{"compound": "diaspore (HAlO₂)", "method": "DFT-PBE", "calculated band gap [eV]": 5.5}
{"compound": "Fe₂Pt₃Ni", "space_group": "P2/m, monoclinic", "method": "DFT-PBEsol", "calculated band gap [eV]": 0.0}
{"compound": "HfSeTe", "space_group": "P-6m2", "system": "-0.5% biaxial strain in the (0001) plane", "method": "rev-vdW-DF2", "calculated band gap [eV]": 0.0}
{"compound": "ordered InGa₀.₅Al₀.₅O₃", "space_group": "Cm, monoclinic", "system": "-1% uniaxial deformation along [010]", "method": "DFT-PBE", "calculated band gap [eV]": 1.5}
{"compound": "LaYAl₂O₆", "space_group": "I-42m, tetragonal", "method": "GW (G0W0@PBE)", "calculated band gap [eV]": 5.3}
{"compound": "Ba2ZrTiO6", "space_group": "Amm2", "method": "DFT-PBE", "calculated band gap [eV]": 2.7, "measured": "Ba2ZrTiO6 (alloy, Pm-3m): band gap 3.3 eV (diffuse reflectance)"}
{"compound": "NaMgHI₂", "space_group": "P2/m, monoclinic", "method": "HSE06@PBE", "calculated band gap [eV]": 3.2}
{"compound": "Ta₂NbSi₆", "space_group": "C222, orthorhombic", "system": "(100) in-plane biaxial strain of +1.6%", "method": "DFT-PBE", "calculated band gap [eV]": 0.0}
{"compound": "Y2ScInN4", "space_group": "P2/m", "system": "-1.6% biaxial strain in the (001) plane", "method": "DFT-r2SCAN", "calculated band gap [eV]": 1.1}
{"compound": "ordered InTe₀.₅Se₀.₂₅S₀.₂₅", "space_group": "P3m1, trigonal", "method": "DFT-HSE06", "calculated band gap [eV]": 0.5}
{"compound": "MnCoNi₂", "space_group": "Pmmm, orthorhombic", "system": "-1.2% uniaxial deformation along [100]", "method": "DFT-PBEsol", "calculated band gap [eV]": 0.0}
{"compound": "NaCl-type InTe", "system": "pressure: 2 GPa", "method": "DFT-r2SCAN", "calculated band gap [eV]": 0.0, "measured": "InTe (I4/mcm) at ambient pressure: band gap 0.22 eV (polycrystal, optical absorption)"}
{"compound": "InAlO3", "space_group": "R3m", "system": "-1.5% biaxial strain in the (10-10) plane", "method": "DFT-PBE", "calculated band gap [eV]": 2.1}
{"compound": "In4AuAlAs5P", "space_group": "Cm", "method": "DFT-PBE", "calculated band gap [eV]": 0.0}
{"compound": "C", "space_group": "Fd-3m, cubic", "method": "DFT (LDA)", "calculated band gap [eV]": 4.1, "measured": "band gap 5.5 eV (diamond, bulk)"}
{"compound": "BiAgSeTe", "space_group": "R3m, rhombohedral", "method": "RPBE", "calculated band gap [eV]": 0.2}